orthorhombic ZnBeTeSe [Pmc2_1, no. 26]
functional: M06
calculated E_g: 3.22 eV

monoclinic Sn2Cd2P3Sb [C2, no. 5], biaxial ε_∥ = +1.5%, (010) plane
functional: DFT (r2SCAN)
mean atomic volume: 28.0 A^3/atom

monoclinic ZrHfSe2Te2 [C2/m, no. 12], biaxial ε_∥ = -2.4%, (100) plane
functional: r²SCAN+D3(BJ)
N(E) within ~0.2 eV of E_F: 0.140 states/eV per atom
strain energy: 11.49 meV/atom
avg. in-plane stress (+ = tension): -2.708 GPa

tetragonal CuAlO2 (copper aluminum oxide) [I-42d, no. 122]
functional: DFT (PBEsol)
remark: without LO-TO splitting
ω_max(Γ): 776 cm⁻¹
experiment: CuAlO2 (delafossite, R-3m): highest zone-centre phonon = 767 cm⁻¹ (powder, Raman spectroscopy)

trigonal Mg3Cd3S4Se2 [P3m1, no. 156]
functional: hybrid DFT (HSE06)
calculated E_g: 2.78 eV

Na6OPo2 [P-3m1]
functional: DFT (PBEsol)
second-order elastic constant C13: 14.59 GPa
second-order elastic constant C33: 36.73 GPa
second-order elastic constant C44: 15.27 GPa
Poisson's ratio (Hill): 0.250
aggregate compressional wave velocity V_P: 3.148 km s⁻¹
transverse wave speed c_T in a polycrystalline solid: 1.818 km s⁻¹

tetragonal PtWZr6 [I4/mmm, no. 139], under 1.5 GPa pressure
functional: EAM (force field)
remark: doubtful: it relaxed to a cell whose proportions differ from the given one's by over 8%
mean atomic volume: 20.9 A^3/atom

rhombohedral GaIn2Y2N5 [R-3m, no. 166]
functional: HISS
frequency of the lowest Γ-point optical mode (negative values denote imaginary frequencies): 50.26 cm⁻¹